Calculated properties

Ga4AsSb3 [Amm2, No. 38] by SevenNet-l3i5 (machine-learned potential) → mean atomic volume 28 A^3/atom
Au2Ag [P63/mmc, No. 194] by PBEsol → mean atomic volume 17 A^3/atom
CuC5N3H4S [P21], at 4 GPa by r2SCAN+rVV10 → mean atomic volume 10 A^3/atom; vs measured: CuC5N3H4S (P21) at ambient pressure: volume 12.08 Å³/atom (293 K, diffraction)
CaMn2Sb2 [P-3m1, No. 164], -2.4% biaxial strain in the (0001) plane by BLYP → mean atomic volume 26 A^3/atom
CaZrCo4Si4 [C2/m], -2.25% uniaxial strain along [010] by PBEsol → mean atomic volume 14 A^3/atom
alpha-Ti [P63/mmc] by LDA → mean atomic volume 16 A^3/atom; vs measured: volume 17.66 Å³/atom (diffraction)
TiAl2 [Cmmm], -1% uniaxial strain along [010] by r2SCAN → mean atomic volume 16 A^3/atom; vs measured: unstrained TiAl2 (Cmmm): volume 16.09 Å³/atom (diffraction)
SnGe [R3m, No. 160] by PBE+D3(BJ) → mean atomic volume 30 A^3/atom
H2SeO3 [P1, No. 1] by r2SCAN+D3(BJ) → mean atomic volume 11 A^3/atom
hafnium zirconate [Pc, No. 7], -1% biaxial strain in the (001) plane by PET-OMat-S (machine-learned potential) → mean atomic volume 11 A^3/atom
Sc5Al3N8 [R-3m, No. 166], -1.5% uniaxial strain along [1-100] by PBEsol → mean atomic volume 10 A^3/atom
SiGe3O8 [C2, No. 5], +3% uniaxial strain along [100] by r2SCAN → mean atomic volume 15 A^3/atom